HSE06 hybrid DFT predicts that Pd₆SeS (Amm2, orthorhombic) (1/1 superlattice) has a formation energy per atom of -0.37 eV atom⁻¹.
r2SCAN+D3(BJ) predicts that Sn₂Hf₂S₂Se₅Te (P3m1, trigonal) (4/4 superlattice) has a formation energy per atom of -0.99 eV atom⁻¹.
r2SCAN meta-GGA predicts that cubic perovskite AlLaO₃ has a formation energy per atom of -3.68 eV atom⁻¹. In the lab, La2Al2O6 (R-3c) shows a formation enthalpy of -3588 kJ/mol (298 K).
r2SCAN meta-GGA predicts that Sb₂As₅P₅ (Pm, monoclinic) (1/1 superlattice) (remark: doubtful: it includes the strain energy of another functional's geometry) has a formation energy per atom of 0.10 eV atom⁻¹.
DFT (PBEsol) gives Ca2LuGeN (P4/mmm) a formation energy per atom of -0.99 eV atom⁻¹.
BLYP gives Ti₂LiNaS₄ (P2₁/m, monoclinic) (2/2 superlattice) (remark: doubtful: it includes the strain energy of another functional's geometry) a formation energy per atom of -1.50 eV atom⁻¹.
PET-OMAD-S (machine-learned potential) predicts that HgAsP (I2₁2₁2₁, orthorhombic) has a formation energy per atom of 0.06 eV atom⁻¹.
r2SCAN meta-GGA predicts that Cu₂BeSiSe₂S₂ (Pm, monoclinic) (2/2 superlattice) has a formation energy per atom of -0.54 eV atom⁻¹.
r2SCAN meta-GGA predicts that CaMgPb2P4 (I-4) (1 + 1 superlattice) has a formation energy per atom of -0.27 eV atom⁻¹.
SG4 predicts that Bi₂InAu₃ (I4/mmm, tetragonal) (remark: doubtful: it includes the strain energy of another functional's geometry) has a formation energy per atom of 0.01 eV atom⁻¹.
r2SCAN+SOC gives NbMo2 (P-3m1) (remark: doubtful: it includes the strain energy of another functional's geometry) a formation energy per atom of -0.09 eV atom⁻¹.
HSE06 hybrid DFT predicts that WMoO₆ (P3, trigonal) (2/2 superlattice) has a formation energy per atom of -1.93 eV atom⁻¹.
RPA@r2SCAN gives VB (Pnma, orthorhombic) a formation energy per atom of -0.84 eV atom⁻¹. Experimentally, VB (Cmcm) has a formation enthalpy of -138.49 kJ/mol, or -0.71768 eV/atom (298 K).
PET-OMat-S (machine-learned potential) predicts that α-MnSe (remark: not the ground state) has a formation energy per atom of -0.37 eV atom⁻¹. In experiments on MnSe (Fm-3m), the formation enthalpy is -156.5 kJ/mol (powder, 298 K, Knudsen effusion at 1414-1628 K).
r2SCAN meta-GGA predicts that Hg₂Ge₂SeS (Pmm2, orthorhombic) (1/1 superlattice) (remark: doubtful: it relaxed to a cell whose proportions differ from the given one's by over 8%) has a formation energy per atom of -0.10 eV atom⁻¹.
DFT-LDA predicts that Pd₄W (I4/m, tetragonal) (remark: doubtful: it includes the strain energy of another functional's geometry) has a formation energy per atom of -0.12 eV atom⁻¹.
SevenNet-l3i5 (machine-learned potential) gives Ni₃Nb (P6₃/mmc, hexagonal) a formation energy per atom of -0.28 eV atom⁻¹. In the lab, Ni3Nb (Pmmn) shows a formation enthalpy of -130 kJ/mol (give or take 0.049, by calorimetry).
DFT (PBEsol) gives Pd₂V (Immm, orthorhombic) a formation energy per atom of -0.31 eV atom⁻¹.
DFT (PBEsol) predicts that Mn₄TiTaB₂ (Amm2, orthorhombic) (1/1 superlattice) has a formation energy per atom of -0.54 eV atom⁻¹.
r2SCAN meta-GGA predicts that CeAuGe (P63mc) (remark: doubtful: it includes the strain energy of another functional's geometry) has a formation energy per atom of -0.80 eV atom⁻¹.
r2SCAN+D3(BJ)-ATM predicts that La₃YO (Pm3̄m, cubic) has a formation energy per atom of -1.25 eV atom⁻¹.
r2SCAN meta-GGA gives β-Cr₂N a formation energy per atom of -0.25 eV atom⁻¹. In the lab, it shows a formation enthalpy of -25.2 kcal/mol (298 K).
DFT (PBEsol) gives TiGeO₄ (I4₁/amd, tetragonal) a formation energy per atom of -2.32 eV atom⁻¹.
MACE-MPA-0 (machine-learned potential) gives GaCoFeGe (P4/nmm, tetragonal) (1/1 superlattice) a formation energy per atom of -0.11 eV atom⁻¹.
r2SCAN meta-GGA gives MgMoZrC (P6₃mc, hexagonal) a formation energy per atom of -0.27 eV atom⁻¹.
r2SCAN+D3(BJ) predicts that PtZrSSe₃ (Cm, monoclinic) has a formation energy per atom of -1.00 eV atom⁻¹.
PBEsol+D3(BJ) gives MgSiN2 (Cm) (remark: doubtful: it includes the strain energy of another functional's geometry) a formation energy per atom of -1.21 eV atom⁻¹.
r2SCAN meta-GGA gives Cu₂Na₂BrClI₂ (P3m1, trigonal) (1/1 superlattice) a formation energy per atom of -1.06 eV atom⁻¹.
SCAN gives Pb2H2O2ClBr (P3m1) a formation energy per atom of -1.22 eV atom⁻¹.
r2SCAN meta-GGA predicts that PbSnSb₂O₄Cl₂ (Amm2, orthorhombic) has a formation energy per atom of -1.43 eV atom⁻¹.
r2SCAN meta-GGA gives AgCo₄ (R3̄m, rhombohedral) a formation energy per atom of 0.21 eV atom⁻¹.
PET-MAD-S 1.6 (machine-learned potential) gives HfSiC₂ (Pmc2₁, orthorhombic) a formation energy per atom of -0.30 eV atom⁻¹.